Task: estimate the DFT-PBEsol result for Ti2WC2 (space group #127).
Answer: theoretical energy band gap 0.0 eV

Q: What does DFT-HSE06 give for RbKHgTe (space group #216)?
A: The theoretical energy band gap is 2.5 eV.

Q: What does DFT-HSE06 give for Ca3GeSe4 (space group #123) (in the unit cell of Ca3SnSe4)?
A: The theoretical energy band gap is 1.5 eV.

Q: What does DFT-HSE06 give for EuCo4As3 (space group #123)?
A: The theoretical energy band gap is 0.0 eV.

Q: What does GW (G₀W₀@HSE06) give for Si4AsN3O2 (space group Cc) (P1 order with 31% unlike pairs)?
A: The theoretical energy band gap is 5.1 eV.

Q: What does vdW-DF2 give for PbC2O4 (space group #15) ((010)-plane biaxial strain: +1.6%, cell clamped out of plane)?
A: The theoretical energy band gap is 3.0 eV.

Q: What does GAM give for Pb2SiC (space group #160) (under 1.5 GPa)?
A: The theoretical energy band gap is 0.0 eV.

Q: What does optB88-vdW give for Cu2Al2GeO6 (space group #12)?
A: The theoretical energy band gap is 1.6 eV.

Q: What does rVV10 give for C4H4N2O3 (space group P-1) (at 6 GPa)?
A: The theoretical energy band gap is 2.2 eV.

Q: What does WC give for Ni2Cu4Al9 (space group #164) (under 10 GPa)?
A: The theoretical energy band gap is 0.0 eV.

Task: estimate the MS-B86bl result for Ca2Au4Zn3Ga (space group P-4m2).
Answer: theoretical energy band gap 0.0 eV

Q: What does DD-RSH-CAM give for C18H10Cl2O2S2 (space group #2) (under 8 GPa)?
A: The theoretical energy band gap is 2.3 eV.
When C18H10Cl2O2S2 (P-1) at ambient pressure is measured, the optical gap is 2.08 eV (295 K, optical spectroscopy).

Task: estimate the HISS result for C10H16N2O2 (space group P-1) (at 0.5 GPa).
Answer: theoretical energy band gap 4.5 eV

Q: What does DFT-r2SCAN give for GaAlBi2 (space group #25) ((001)-plane biaxial strain: +3%, cell clamped out of plane)?
A: The theoretical energy band gap is 0.0 eV.

Task: estimate the DFT-HSE06 result for Ca4Cu8SnGeAs6 (space group #121).
Answer: theoretical energy band gap 0.0 eV

Q: What does HSE06+D3(BJ) give for CH3Cl3Sn (space group #62)?
A: The theoretical energy band gap is 5.1 eV.